{"formula": "NaAlSe2", "sg": "R-3m", "xc": "GGA-PBEsol", "Θ_D (elastic) [K]": 337.3}
{"formula": "CaYIr4", "sg": "F-43m", "xc": "r2SCAN+SOC", "cell volume per atom [Å3/atom]": 17.8}
{"formula": "TiCo2Pt", "sg": "P4/mmm", "case": "-1.5% biaxial strain in the (001) plane", "xc": "PBEsol+DMFT", "long-time d-shell moment in the paramagnet (maximum over sites) [μB]": 0.442, "largest unscreened (instantaneous) d-shell local moment [μB]": 1.594, "QP mass enhancement": 1.744}
{"formula": "TaNiP", "sg": "P-6m2", "xc": "HSE", "density of states within about 0.2 eV of the Fermi energy [states/eV per atom]": 0.144}
{"formula": "ordered Na0.5Li1.5SrTe2", "sg": "Cm", "xc": "r²SCAN", "cell volume per atom [Å3/atom]": 30.4}
{"formula": "Pt2Ni2CuRu3", "sg": "Fmmm", "case": "-2% biaxial strain in the (001) plane", "xc": "r²SCAN", "cell volume per atom [Å3/atom]": 12.9}
{"formula": "ordered CuGaSe0.5Te1.5", "sg": "C2", "xc": "PBEsol+D3(BJ)", "remark": "doubtful: the gap is so narrow that the bands may be inverted", "directional harmonic mean hole mass ⟨1/m_h*⟩⁻¹ [m_0]": 0.085}
{"formula": "Sn3Ge4C", "sg": "P3m1", "case": "at 6 GPa", "xc": "r²SCAN", "density of states within about 0.2 eV of the Fermi energy [states/eV per atom]": 0.135}
{"formula": "MgZr2Al", "sg": "P4/mmm", "xc": "rVV10", "ΔH_f [eV/atom]": -0.20}
{"formula": "CaSnTe2", "sg": "P4/mmm", "xc": "HSE", "theoretical E_g (direct) [eV]": 0.654}
{"formula": "Mg3ZnN", "sg": "Pm-3m", "xc": "r²SCAN", "unit-cell edge length a [angstrom]": 4.250, "density [g/cc]": 3.294, "mean nearest-neighbour distance [angstrom]": 2.301}
{"formula": "Pt2Si (diplatinum silicide)", "sg": "Fm-3m", "expt.": "Pt2Si (I4/mmm): volume 15.49 Å³/atom (diffraction)", "xc": "DFT-LDA", "cell volume per atom [Å3/atom]": 15.0}
{"formula": "As2STeSe", "sg": "P2/m", "case": "on the lattice of Sb2STeSe", "xc": "MVS", "theoretical E_g (direct) [eV]": 0.715}
{"formula": "KGaSiS4", "sg": "I-4", "xc": "r²SCAN", "directional harmonic mean hole mass ⟨1/m_h*⟩⁻¹ [m_0]": 1.756}
{"formula": "ScAgCd2", "sg": "Fm-3m", "case": "on the lattice of ScAgZn2", "xc": "r²SCAN", "theoretical electronic band gap [eV]": 0.00}
{"formula": "MoPt2-type WPt2", "xc": "v2-sregTM", "theoretical electronic band gap [eV]": 0.00}
{"formula": "Ru2Ga3", "sg": "I4/mmm", "xc": "GGA-PBEsol", "intrinsic resistivity at 300 K [μΩ-cm]": 22.7}
{"formula": "Rb3O4F", "sg": "I4/mmm", "xc": "GGA-PBEsol", "C33 [GPa]": 48.10, "C44 [GPa]": 5.15, "isotropic Poisson ratio (VRH)": 0.311, "longitudinal sound velocity v_l (polycrystalline) [km s⁻¹]": 3.252, "isotropic aggregate V_S [km s⁻¹]": 1.702, "Θ_D (elastic) [K]": 209.4}
{"formula": "In7Sn3", "sg": "C2/m", "xc": "BEEF-vdW", "density of states within about 0.2 eV of the Fermi energy [states/eV per atom]": 0.516}
{"formula": "HgGeSb2", "sg": "R-3m", "xc": "HSE", "wavenumber of the lowest-lying optical phonon at the Brillouin zone centre (negative if imaginary) [cm^-1]": 68.35}
{"formula": "Zn2GeSiN4", "sg": "Pm", "xc": "optB88-vdW", "CBM effective mass [m_0]": 0.22}
{"formula": "Cu3NbSe2Te2", "sg": "Cmm2", "xc": "r²SCAN", "remark": "without LO-TO splitting", "highest Γ-point phonon frequency [cm^-1]": 309}
{"formula": "V2CAsP", "sg": "P2/m", "xc": "N12-SX", "theoretical electronic band gap [eV]": 0.00}
{"formula": "ScSbS2", "sg": "P1", "xc": "r²SCAN", "wavenumber of the lowest-lying optical phonon at the Brillouin zone centre (negative if imaginary) [cm^-1]": 48.52, "average ε_∞": 8.375, "n_∞ (orientational average)": 2.894}
{"formula": "ScZr2N3", "sg": "P-3m1", "case": "on the lattice of YZr2N3", "xc": "r²SCAN", "wavenumber of the lowest-lying optical phonon at the Brillouin zone centre (negative if imaginary) [cm^-1]": 120.1}
{"formula": "Ta2Nb3V", "sg": "R-3m", "xc": "r²SCAN", "unit-cell edge length a [angstrom]": 5.353, "lattice constant c [angstrom]": 12.77, "density [g/cc]": 10.87, "mean nearest-neighbour distance [angstrom]": 2.777}
{"formula": "Li2O", "sg": "P42/mnm", "case": "started as P42/mnm", "xc": "mTASK", "theoretical E_g (direct) [eV]": 6.506}
{"formula": "ordered Mg0.5Zn0.5Te", "sg": "I-42d", "xc": "DFT-LDA", "ΔH_f [eV/atom]": -0.61}
{"formula": "ordered AlP0.5As0.25Sb0.25", "sg": "P3m1", "xc": "HSE", "theoretical E_g (direct) [eV]": 1.156}
{"formula": "ordered PtAl0.75Ga0.25Ge", "sg": "P-43m", "xc": "HSE", "Γ-point frequency of the computational cell's topmost phonon branch [cm^-1]": 271.9, "PtGaGe–PtAlGe mixing energy (F-43m endmembers as reference) [meV/atom]": -0.693}
{"formula": "scheelite hafnium germanate", "case": "+2.4% uniaxial strain along [100]", "xc": "r²SCAN", "theoretical E_g (direct) [eV]": 4.964}
{"formula": "Cs3Rb2AuSb2", "sg": "R-3m", "xc": "SevenNet-0+D3(BJ) (machine-learned potential)", "cell volume per atom [Å3/atom]": 42.0}